Q: What does r2SCANh give for Ag16Cu8P8TeS31 (#1)?
A: The calculated band gap with SOC is 2.04 eV, the density is 4.64 g cm⁻³ and the decomposition energy ΔEd (compound minus competing phases) is 15 meV atom⁻¹.

Q: What does HSEsol give for Mg8Cd23SnSe32 (#111)?
A: The calculated band gap with SOC is 0.92 eV, the density is 5.09 g cm⁻³ and the decomposition energy ΔEd (compound minus competing phases) is 26 meV atom⁻¹.

Q: What does HSEsol give for Al31Ge16SbTe16 (P2)?
A: The calculated band gap with SOC is 0.81 eV, the density is 4.09 g cm⁻³ and the decomposition energy ΔEd (compound minus competing phases) is 36 meV atom⁻¹.

Task: estimate the HSE06 hybrid DFT result for In8As7P (#216).
Answer: calculated band gap with SOC 0.42 eV

Task: estimate the HSE06 hybrid DFT result for Ba24Pt3Ti20O69(CO3) (#156).
Answer: calculated band gap with SOC 3.43 eV

Task: estimate the r2SCANh result for ZrBe16Ge7Si8P32 (#82).
Answer: calculated band gap with SOC 1.81 eV, density 2.96 g cm⁻³ and decomposition energy ΔEd (compound minus competing phases) 37 meV atom⁻¹

Task: estimate the r2SCANh result for Bi7InTi16O44 (#1).
Answer: calculated band gap with SOC 3.36 eV, density 6.13 g cm⁻³ and decomposition energy ΔEd (compound minus competing phases) 18 meV atom⁻¹

Q: What does r2SCANh give for Mg16Ge7Si8CN32 (#8)?
A: The calculated band gap with SOC is 3.77 eV, the density is 3.80 g cm⁻³ and the decomposition energy ΔEd (compound minus competing phases) is 121 meV atom⁻¹.

Q: What does r2SCANh give for Sr8Bi11PO38 (#3)?
A: The calculated band gap with SOC is 1.47 eV, the density is 6.87 g cm⁻³ and the decomposition energy ΔEd (compound minus competing phases) is 131 meV atom⁻¹.

Task: estimate the r2SCANh result for Lu15GaO16Se8 (#8).
Answer: calculated band gap with SOC 2.39 eV, density 9.27 g cm⁻³ and decomposition energy ΔEd (compound minus competing phases) 44 meV atom⁻¹

Q: What does r2SCANh give for Bi8Cd16NbSb7O48 (#146)?
A: The calculated band gap with SOC is 3.02 eV, the density is 7.85 g cm⁻³ and the decomposition energy ΔEd (compound minus competing phases) is 34 meV atom⁻¹.

Q: What does r2SCANh give for Mg8Zn8Si16SbAs31 (#1)?
A: The calculated band gap with SOC is 1.83 eV, the density is 4.16 g cm⁻³ and the decomposition energy ΔEd (compound minus competing phases) is 20 meV atom⁻¹.

Q: What does HSE06 hybrid DFT give for Zr8TaV15O56 (#146)?
A: The calculated band gap with SOC is 4.05 eV.

Task: estimate the HSEsol result for Sr16Zn7SnP16 (#1).
Answer: calculated band gap with SOC 0.87 eV, density 4.04 g cm⁻³ and decomposition energy ΔEd (compound minus competing phases) 29 meV atom⁻¹

Task: estimate the HSE06 (with r2SCAN's spin-orbit coupling added) result for Pb4(CO3)Br6·H2O (#11) (gap: HSE06, wavelength: 589, thickness: 500).
Answer: calculated band gap with SOC 3.29 eV and calculated offset of the smallest direct gap above the band gap in the presence of spin-orbit interaction 0.01 eV

Task: estimate the HSE06 hybrid DFT result for Al8SbAs7 (F-43m).
Answer: calculated band gap with SOC 1.50 eV

Task: estimate the r2SCANh result for Cu16Mo7O32Te (#23).
Answer: calculated band gap with SOC 1.45 eV, density 4.72 g cm⁻³ and decomposition energy ΔEd (compound minus competing phases) 104 meV atom⁻¹

Task: estimate the r2SCANh result for Ag18BiIn8Al9O36 (#164).
Answer: calculated band gap with SOC 1.81 eV, density 6.95 g cm⁻³ and decomposition energy ΔEd (compound minus competing phases) 120 meV atom⁻¹

Task: estimate the HSE06 hybrid DFT result for Ra4SrZr5O15 (#166).
Answer: calculated band gap with SOC 4.68 eV

Task: estimate the HSE06 hybrid DFT result for Ba12La8Ti7SnNb8O60 (#156).
Answer: calculated band gap with SOC 4.11 eV

Task: estimate the r2SCANh result for Ag8MgZn15Ga8S32 (#82).
Answer: calculated band gap with SOC 2.74 eV, density 4.35 g cm⁻³ and decomposition energy ΔEd (compound minus competing phases) 10 meV atom⁻¹

Task: estimate the r2SCANh result for SrCd11Zn4S16 (I-42m).
Answer: calculated band gap with SOC 2.39 eV, density 4.48 g cm⁻³ and decomposition energy ΔEd (compound minus competing phases) 48 meV atom⁻¹

Task: estimate the r2SCANh result for Ag4In3Sb(SeO4)8 (#12).
Answer: calculated band gap with SOC 2.60 eV, density 4.76 g cm⁻³ and decomposition energy ΔEd (compound minus competing phases) 40 meV atom⁻¹

Task: estimate the HSE06 (with r2SCAN's spin-orbit coupling added) result for chalcopyrite magnesium silicon phosphide (#122) (gap: HSE06, wavelength: 589, thickness: 500).
Answer: calculated band gap with SOC 1.96 eV and calculated offset of the smallest direct gap above the band gap in the presence of spin-orbit interaction 0.00 eV
In the lab, it shows a band gap of 2.34 eV (chalcopyrite, UV-vis-NIR transmittance).